DFT results

Experimentally, Mg2SiO4 (Pnma) has a bulk modulus of 129.5 GPa (295 K, Voigt-Reuss-Hill average of measured elastic constants). We ran r2SCAN on dimagnesium silicate (space group No. 70) and found that its bulk modulus B is 133 GPa. When CaLaCrVO6 (space group Pc) is calculated with r²SCAN+U, the bulk modulus B is 190 GPa. When Pd13S2 (space group P-1) is calculated with r2SCAN, the bulk modulus B is 148 GPa. We ran r2SCAN on Sr3Ag2Sc2O5S2 (space group I4/mmm) and found that its bulk modulus B is 93 GPa. When ZrTeSe (space group P3m1) is calculated with r²SCAN+rVV10, the bulk modulus B is 30 GPa. When Al2Zn2Au3 (space group No. 12) is calculated with r2SCAN, the bulk modulus B is 115 GPa. We ran r2SCAN on PtRhFe2 (space group No. 65) and found that its bulk modulus B is 215 GPa. When In2GeSe (space group No. 122) is calculated with r²SCAN+rVV10, the bulk modulus B is 51 GPa. We ran r2SCAN on Rh2HfSi2 (space group No. 139) and found that its bulk modulus B is 210 GPa. When MnRh2IrO8 (space group Cmmm) is calculated with r²SCAN+U, the bulk modulus B is 257 GPa. We ran r2SCAN on Ni9Mg2Ce (space group No. 166) and found that its bulk modulus B is 148 GPa. When CaMnFeP2 (space group I-4m2) is calculated with r2SCAN, the bulk modulus B is 52 GPa. When YIr2GeSi (space group P4/nmm) is calculated with r2SCAN, the bulk modulus B is 186 GPa. When SnCoFe2C (space group No. 65) is calculated with r2SCAN, the bulk modulus B is 173 GPa. We ran r2SCAN on VNb4S8 (space group No. 194) and found that its bulk modulus B is 87 GPa. We ran r2SCAN on ZnAuSc (space group No. 189) and found that its bulk modulus B is 108 GPa.